Crystal; Symmetry; Theory; E_form [eV/atom]; observed
InCu2La2; P4/mbm; r²SCAN+rVV10; -0.36; -
Au2MgTh; Fm-3m; r2SCAN meta-GGA; -0.70; -
Ba3Nb2O18P4; P-1; r2SCAN meta-GGA; -2.92; -
PdYTm; Pnma; r2SCAN meta-GGA; -0.67; -
YTlTe2; R-3m; r²SCAN+rVV10; -1.24; -
KNbO3 (potassium niobium oxide); R-3; HSE06 hybrid DFT; -2.60; KNbO3 (orthorhombic perovskite, Amm2): formation enthalpy -1336 kJ/mol (powder, 298 K, oxide melt solution calorimetry with thermochemical cycle)
Nd(OH)2Cl (neodymium hydroxychloride); P21/m; r2SCAN meta-GGA; -2.28; -
Zr4NaSe8; R-3m; r²SCAN+rVV10; -1.57; -
cubic perovskite PaBaO3; -; r²SCAN+rVV10; -3.48; -
Bi2PbS4; R-3m; r²SCAN+rVV10; -0.49; -
HgMoO4; C2/c; r2SCAN meta-GGA; -1.58; -
GaPdY2; Pmma; r2SCAN meta-GGA; -0.80; -